PBE run on Ni3ZnO4 (No. 221) (remark: not the ground state) finished: DOS within ~0.4 eV of EF = 0.554 states/eV per atom, spin polarisation of the electronic states near the Fermi level = -18.49 %, highest spin moment of any atom = 1.300 Bohr magnetons
r2SCAN run on Al2CuRu (No. 123), Cd on the Al site (CdAl), on 1 of 16 sublattice sites finished: DOS within ~0.4 eV of EF = 0.362 states/eV per atom
LAK run on ThB6 (No. 221), Zr on the Th site (ZrTh), on 1 of 4 sublattice sites finished: DOS within ~0.4 eV of EF = 0.232 states/eV per atom
r2SCAN run on pyrite-type NiS2 (No. 205), Sn on the Ni site (SnNi), dopant: Sn, 25% finished: DOS within ~0.4 eV of EF = 0.711 states/eV per atom
LDA run on FeMnIn2O6 (No. 187), neutral In vacancy (VIn), cell size N_atoms = 30 finished: DOS within ~0.4 eV of EF = 0.290 states/eV per atom, spin polarisation of the electronic states near the Fermi level = -7.66 %, total magnetic moment per cell = 20.96 Bohr magnetons, highest spin moment of any atom = 3.235 Bohr magnetons
PBE run on Ni2HfSi2 (No. 139), Sb on the Si site (SbSi), on 1 of 10 sublattice sites finished: DOS within ~0.4 eV of EF = 0.494 states/eV per atom
r²SCAN+rVV10 run on WTaS4 (No. 187), Sb on the S site (SbS) (next to 3 W), on 1 of 16 sublattice sites (remark: doubtful) finished: DOS within ~0.4 eV of EF = 0.458 states/eV per atom
optB88-vdW run on AlAuLaMg (No. 216) finished: DOS within ~0.4 eV of EF = 0.446 states/eV per atom
PBEsol run on Al6AgNi3 (No. 164) finished: DOS within ~0.4 eV of EF = 0.231 states/eV per atom, ΔE_mix vs. P-3m1 Ag2Al3 and P-3m1 Ni2Al3 = 16.25 meV atom⁻¹
LAK run on GeSi4C4Sn (No. 8) (remark: doubtful) finished: DOS within ~0.4 eV of EF = 0.093 states/eV per atom
LDA run on body-centered tetragonal In, substitutional Al (AlIn), on 1 of 27 sublattice sites finished: DOS within ~0.4 eV of EF = 0.422 states/eV per atom
PBEsol run on Zr3HfCN3 (No. 38), Bi on the Hf site (BiHf), on 1 of 4 sublattice sites finished: DOS within ~0.4 eV of EF = 0.279 states/eV per atom
PBE run on GaBSb2 (P3m1), neutral Ga-on-Sb antisite (next to 4 B), 32-atom cell finished: DOS within ~0.4 eV of EF = 0.143 states/eV per atom
PBEsol run on In2Au4Rb (No. 140) (remark: doubtful) finished: DOS within ~0.4 eV of EF = 0.322 states/eV per atom
PBEsol run on GeSi2C2Sn (No. 156), neutral O interstitial (O_i), cell size N_atoms = 24 finished: DOS within ~0.4 eV of EF = 0.102 states/eV per atom
LDA run on Hf2CSn MAX phase, Zr on the Hf site (ZrHf), dopant: Zr, 6.25% (remark: doubtful) finished: DOS within ~0.4 eV of EF = 0.313 states/eV per atom
rev-vdW-DF2 run on Ni2ThGe2 (No. 139), Pb on the Ge site (PbGe), biaxially strained by +0.75% in the ordered crystal's own (001) plane, 1 out of 10 finished: DOS within ~0.4 eV of EF = 0.592 states/eV per atom
LDA (VWN) run on Ag (No. 12) finished: DOS within ~0.4 eV of EF = 0.275 states/eV per atom
PBEsol run on MnP-type NiGe, Fe on the Ni site (FeNi), dopant: Fe, 25% finished: DOS within ~0.4 eV of EF = 0.379 states/eV per atom, spin polarisation of the electronic states near the Fermi level = -10.66 %, total magnetic moment per cell = 0.765 Bohr magnetons, highest spin moment of any atom = 0.834 Bohr magnetons
AM05 run on β-MnO2 (No. 136) finished: DOS within ~0.4 eV of EF = 0.310 states/eV per atom, highest spin moment of any atom = 2.408 Bohr magnetons; vs measured: ordered moment = 2.34 μB (for Mn)
LAK run on half-Heusler MgPtSb (F-43m) finished: DOS within ~0.4 eV of EF = 0.378 states/eV per atom
PBEsol run on Hg3Zr (No. 221), Zn on the Zr site (ZnZr), on 1 of 8 sublattice sites finished: DOS within ~0.4 eV of EF = 0.657 states/eV per atom
LDA run on CuSnO2, Sb on the Cu site (SbCu) in a sheet, dopant: Sb, 25% (remark: doubtful: the average over energy may be far from the value at the Fermi level itself, and can even change the other way) finished: DOS within ~0.4 eV of EF = 0.175 states/eV per atom
rev-vdW-DF2 run on Si4Ge3Sn (No. 156), As on the Ge site (AsGe) (site 1 of 3), on 1 of 12 sublattice sites finished: DOS within ~0.4 eV of EF = 0.168 states/eV per atom
PBE run on Ni8GeSi3 (No. 6), neutral Ni vacancy (VNi) (site 2 of 8), cell size N_atoms = 24 finished: DOS within ~0.4 eV of EF = 0.425 states/eV per atom
optB88-vdW run on MoNbS4 (No. 164), neutral antisite S on the Mo sublattice (SMo), cell size N_atoms = 36 (remark: doubtful) finished: DOS within ~0.4 eV of EF = 0.462 states/eV per atom
PBEsol run on MoSi3C4 (No. 156), neutral Mo vacancy (VMo), cell size N_atoms = 32 (remark: doubtful: the average over energy may be far from the value at the Fermi level itself, and can even change the other way) finished: DOS within ~0.4 eV of EF = 0.230 states/eV per atom
rVV10 run on In3GaSe6 (R3) (remark: doubtful) finished: DOS within ~0.4 eV of EF = 0.058 states/eV per atom
PBEsol+U run on Ni2Co3Gd (No. 65) (remark: not the ground state) finished: DOS within ~0.4 eV of EF = 1.375 states/eV per atom, spin polarisation of the electronic states near the Fermi level = -58.20 %, highest spin moment of any atom = 6.816 Bohr magnetons
PBE run on Ta2C (P-31m) finished: DOS within ~0.4 eV of EF = 0.388 states/eV per atom, polycrystalline shear modulus in the Voigt-Reuss-Hill approximation = 142.6 GPa, Hill Young's modulus EH = 363.6 GPa, single-crystal elastic constant C11 = 448.4 GPa, single-crystal elastic constant C12 = 182.5 GPa, single-crystal elastic constant C13 = 169.3 GPa
r2SCAN run on Pd2LaSb2 (No. 129), Li on the Pd site (LiPd) (4-fold site), dopant: Li, 25% (remark: doubtful: the average over energy may be far from the value at the Fermi level itself, and can even change the other way) finished: DOS within ~0.4 eV of EF = 0.347 states/eV per atom
PBEsol run on Ga4In2P3Sb3 (No. 25), neutral antisite Ga on the Sb sublattice (GaSb) (site 2 of 2), cell size N_atoms = 24 finished: DOS within ~0.4 eV of EF = 0.171 states/eV per atom